First-principles data

With DFT-PBEsol, we obtain for LaAuSb2 in P4/nmm, no. 129 a C33 of 90.45 GPa, a C44 of 34.48 GPa, a Poisson's ratio (Voigt–Reuss–Hill average) of 0.302, a polycrystalline longitudinal sound velocity of 3.555 km s⁻¹, a polycrystalline transverse sound velocity of 1.893 km s⁻¹ and a Debye temperature from elastic wave velocities of 214.5 K.

Calculations on MgZn2O3 in Cmc21 with LDA+U yield a harmonic mean of the directional hole effective masses of 0.864 m0.

Calculations on AlB7As8 in Imm2, no. 44 with PET-MAD-S 1.6+D3(BJ) (machine-learned potential) yield a frequency of the lowest Γ-point optical mode (negative values denote imaginary frequencies) of -185.5 cm^-1.

Calculations on olivine LiFePO4 with RPBE (remark: not the ground state) yield a calculated bandgap of 0.4 eV.

With DFT (LDA), we obtain for Ga2Ru in P4/mmm, no. 123 a DOS near E_F (about ±0.2 eV) of 0.349 states/eV per atom and a mean carrier speed at the Fermi energy of 8.802 10⁵ m/s.

With PBE0@PBE, we obtain for Li5AsO in F-43m a calculated minimum direct band gap of 1.730 eV.

Calculations on Pb2ZrSnO6 in P4mm (-2.4% uniaxial strain along [001]) with DFT-PBE yield a harmonic mean of the directional hole effective masses of 0.680 m0.

Calculations on Pd4Se3S5 in R3 (+3% biaxial strain in the (10-10) plane) with DFT-r2SCAN yield an average volume per atom of 19 Å³ per atom.

Calculations on NaNCO in R3m, no. 160 (under uniaxial strain of +2.4% in the [0001] direction) with DFT-PBE yield a calculated bandgap of 4.4 eV.

Experimentally, ZnSnO3 (R-3) has a band gap of 3.7 eV (powder, optical absorption). With HSEsol, we obtain for ZnSnO3 in C2/m, no. 12 a calculated minimum direct band gap of 2.294 eV.

Calculations on CoTl3 in P4_2/mnm, no. 136 with SevenNet-l3i5 (machine-learned potential) yield an average volume per atom of 25 Å³ per atom.

Calculations on KLaSn2O6 in P4/mmm, no. 123 ((110) plane strained biaxially by +2%, remaining dimensions unchanged) with PBEsol+SOC yield a strain energy of 11.91 meV/atom and an average in-plane stress (tensile positive) of 6.755 GPa.

Calculations on CoMnV2O7 in C2, no. 5 with DFT-PBEsol yield a D_calc of 4.226 g/cc, an average distance from each atom to its closest neighbor of 1.775 Å, a unit-cell parameter a of 6.218 Å, a cell length b of 8.449 Å, a unit cell dimension c of 5.025 Å and a lattice angle β of the conventional cell of 102.7 °.

Calculations on CeB3C3 in R3m, no. 160 with DFT-PBEsol yield an average volume per atom of 9 Å³ per atom.

Experiment gives unstrained BaGe (Cmcm) a volume of 32.45 Å³/atom (diffraction). Calculations on BaGe in Cmcm, no. 63 (under uniaxial strain of -2% in the [100] direction) with PET-MAD-S 1.6 (machine-learned potential) yield an average volume per atom of 33 Å³ per atom.

Calculations on MgLa2O4 in I4/mmm (-0.8% biaxial strain in the (001) plane) with PET-OMat-S+D3(BJ) (machine-learned potential) yield a strain energy of 1.365 meV/atom and an average in-plane stress (tensile positive) of -2.089 GPa.